{"compound": "C1 Si1 V2(11-20) surface", "space_group": "R-3m, No. 166", "system": "d_slab = 7.2 Å", "method": "PBEsol", "density of states N(E) averaged over approximately E_F ± 0.2 eV [states/eV per atom]": 0.916}
{"compound": "TiSiC2", "space_group": "Cm", "system": "Sb substituting for Si (site 4 of 5), 10% Sb", "method": "PBE", "remark": "doubtful: the moment doesn't fit the electron count, so bands are partly filled on this k-mesh", "total spin magnetic moment of the cell [μB]": 0.667, "maximum spin magnetic moment on a single atom [μB]": 0.069}
{"compound": "C4 Hf1 Nb1 Ta2", "space_group": "I4/mmm, No. 139", "system": "V_Hf⁰, relative to the pure elements, supercell of 32 atoms", "method": "PBEsol", "ΔE_f [eV]": 6.12}
{"compound": "A15 Nb₃Sb", "expt.": "a = 5.264 Å (β-W), density = 9.126 g/cm³ (β-W)", "method": "PBE", "length of lattice vector a [Å]": 5.295, "ρ [g/cm3]": 8.960, "mean nearest-neighbour distance [Å]": 2.726, "average nearest-neighbor distance around Sb (CN = 12) [Å]": 2.960}
{"compound": "P2 Ta1(100) surface", "space_group": "C2/m, No. 12", "system": "d_slab = 11.6 Å", "method": "PET-OMat-S+D3(BJ) (machine-learned potential)", "surface formation energy [J m⁻²]": 2.74}
{"compound": "Ce1 Fe1 Si1(100) surface", "space_group": "P4/nmm, No. 129", "system": "d_slab = 4.0 Å", "method": "PBE", "surface formation energy [J m⁻²]": 1.29}
{"compound": "ordered Sn₀.₅Ge₀.₅S", "space_group": "Cm, No. 8", "method": "LDA", "average volume per atom [Å3/atom]": 20.7}
{"compound": "As1 Be1 Na1", "space_group": "P6₃/mmc, No. 194", "expt.": "a = 3.82, c = 8.948 Å (diffraction), density = 3.16 g/cm³ (Ni2In type, directly measured density)", "method": "PBEsol", "length of lattice vector a [Å]": 3.815, "c [Å]": 8.853, "ρ [g/cm3]": 3.182, "mean nearest-neighbour distance [Å]": 2.509, "shortest interatomic contact [Å]": 2.203}
{"compound": "Se1 Te1 Zr1", "space_group": "P3m1, No. 156", "system": "two-dimensional crystal, 1-layer", "method": "PBE", "calculated energy gap [eV]": 0.00}
{"compound": "S1 Se1 Sn1", "space_group": "I4₁md, No. 109", "system": "In_Sn, 1/8 substitution", "method": "r2SCAN", "energy of substitution [eV]": 0.38}
{"compound": "Al2 Se3", "space_group": "R3, No. 146", "method": "PBEsol", "length of lattice vector a [Å]": 6.646, "c [Å]": 19.08}
{"compound": "ordered In₀.₇₅Al₀.₂₅N", "space_group": "Cm, No. 8", "system": "O_N (site 3 of 4), 1/16 substitution", "method": "PBEsol", "energy of substitution [eV]": -2.21}